HSE06 gives theta-Al2O3 (space group C2/m) a theoretical E_g^dir of 6.88 eV. In experiments on Al2O3 (R-3c), the band gap is 9.6 eV (XPS valence edge plus core-level electron energy loss onset). HSE06 predicts that LuZnAlC2 (space group P3m1) has a theoretical E_g^dir of 2.39 eV, a mass density of 7.81 g/cm^3 and a formation energy ΔE_cp relative to the most competing phases of 161 meV/atom.